DFT results

With PET-MAD-S 1.6 (machine-learned potential), we obtain for ThCr2Si2-type LaCo2Si2 [I4/mmm, #139] an atomic volume of 16.0 Å^3/atom. Experimentally, it has a volume of 16.27 Å³/atom (diffraction).
Calculations on WMoGe2Si2 [Amm2, #38] (+1% biaxial strain in the (001) plane) with PET-OMAD-S (machine-learned potential) yield a strain energy E_s of 3.685 meV atom⁻¹ and an average in-plane stress (tensile positive) of 4.109 GPa.
Calculations on Ag4FCl3 [P4/mmm, #123] (+1% biaxial strain in the (110) plane, other dimensions held) with PBE+D3(BJ) yield a m_e* of 0.29 m₀.
Calculations on Ga5AlN6 [P31m, #157] (+2% uniaxial strain along [11-20]) with GFN1-xTB (tight binding) yield an atomic volume of 13.0 Å^3/atom.
Calculations on Mg2Cd3O5 [Imm2, #44] (on the lattice of Mg2Zn3O5) with optB88-vdW yield a computed direct band gap of 0.773 eV.
Calculations on CrNbC2 [P4/mmm, #123] with PBE yield a net spin moment of 0.55 μB per atom.
Calculations on a sheet of MnBi2Te4 (+1.6% biaxial strain in its plane) with PBE+U yield a net spin moment of 0.71 μB per atom.
With PBEsol, we obtain for LaAlO3 [Imma, #74] (+1.12% shear strain between [100] and [010]) (remark: without LO-TO splitting) a highest-frequency Γ mode without LO–TO splitting of 754 cm^-1.
With MACE-MPA-0 (machine-learned potential), we obtain for TiNbRu2 [P4/mmm, #123] a ΔE_f of -0.49 eV/atom.
Calculations on CsPbIBr2 [P4/mmm, #123] with r2SCAN+D3(BJ) yield a ΔE_f of -1.55 eV/atom.
Calculations on AuCu3-type YIn3 with PBEsol+SOC (remark: doubtful) yield an average electron speed at the Fermi level of 7.164 10⁵ m/s.
With PET-OMAD-S+D3(BJ) (machine-learned potential), we obtain for WMo3S4Se4 [Pm] (-2% biaxial strain in the (001) plane) a strain energy E_s of 12.05 meV atom⁻¹ and an average in-plane stress (tensile positive) of -5.657 GPa.
With PBEsol, we obtain for RuPdGe2 [P2_1, #4] a ΔE_f of -0.38 eV/atom.
With AM05, we obtain for FePd2Pt [Pmmm, #47] a net spin moment of 0.98 μB per atom.
With PET-OMat-S (machine-learned potential), we obtain for CdHfSi2O7 [C2, #5] (-1.6% biaxial strain in the (100) plane) a strain energy E_s of 4.221 meV atom⁻¹ and an average in-plane stress (tensile positive) of -3.404 GPa.
With PET-MAD-S 1.6 (machine-learned potential), we obtain for Sr2ZrSnO6 [I4/m, #87] (+2.25% biaxial strain in the (001) plane) a strain energy E_s of 11.98 meV atom⁻¹ and an average in-plane stress (tensile positive) of 6.118 GPa.
With SevenNet-0 (machine-learned potential), we obtain for Nd2S2Te [P-3m1, #164] a min. optical phonon freq. at Γ (imag. as negative) of 61.34 cm^-1.
With B3PW91, we obtain for B1 PbS a computed direct band gap of 1.347 eV. Experiment gives it a smallest direct gap of 0.41 eV (rocksalt, 300 K).
With PET-OMAD-S (machine-learned potential), we obtain for Ba2CaHf3O9 [Amm2] (-1.2% uniaxial strain along [100]) a strain energy E_s of 1.883 meV atom⁻¹ and a uniaxial tensile stress (negative in compression) of -3.606 GPa.
Calculations on TaNbMo2C2 [P3m1, #156] with WC yield a ΔE_f of -0.41 eV/atom.
With r2SCAN+D3(BJ)-ATM, we obtain for WTiO4 [Imm2, #44] (+3.6% biaxial strain in the (001) plane) a DOS within ~0.2 eV of E_F of 0.284 states/eV per atom.
With PBEsol, we obtain for InGaAl2P4 [P3m1, #156] a m_e* of 0.16 m₀.
With AM05, we obtain for L12 Ni3Al (remark: doubtful) an atomic volume of 10.8 Å^3/atom.
With PBEsol, we obtain for MgCo6Ge6 [P6/mmm] (+3% biaxial strain in the (0001) plane) a relative change in the (0001) interplanar spacing of -1.220 %.
With SevenNet-l3i5 (machine-learned potential), we obtain for VMoN2 [P3m1, #156] a shear modulus (VRH average) of 124.5 GPa, an E_Hill of 328.6 GPa, a single-crystal elastic constant C11 of 440.3 GPa, a single-crystal elastic constant C12 of 205.9 GPa, a single-crystal elastic constant C13 of 202.1 GPa and a single-crystal elastic constant C33 of 691.0 GPa.
Calculations on LiZnB2 [P-6m2, #187] (at 4 GPa) with PBEsol yield a computed energy band gap of 0.00 eV.
With HSE06, we obtain for In2GaAlO6 [R3, #146] (on the lattice of Sc2GaAlO6) a computed direct band gap of 4.404 eV.
With LAK, we obtain for wurtzite InAs a single-crystal elastic constant C11 of 19.98 GPa, a single-crystal elastic constant C12 of 104.5 GPa, a single-crystal elastic constant C13 of 21.16 GPa, a single-crystal elastic constant C33 of 123.6 GPa and a single-crystal elastic constant C44 of 21.06 GPa.
With PBE, we obtain for TiNbN2 [R-3m, #166] a ΔE_f of -1.35 eV/atom.
Calculations on NiPt3Pd2Au2 [Fmm2] with PBE yield a first-shell Ni bond distance (max.) of 2.855 Å.
Calculations on Sr2TiRuO6 [P4/mmm, #123] with LDA yield a DOS within ~0.2 eV of E_F of 0.389 states/eV per atom and a highest spin magnetic moment among all atomic sites of 0.000 Bohr magnetons.
With PBE, we obtain for a sheet of Bi3SbTe6 (-2.4% uniaxial strain along a shortest lattice vector) an electron affinity (EA) of 4.35 eV.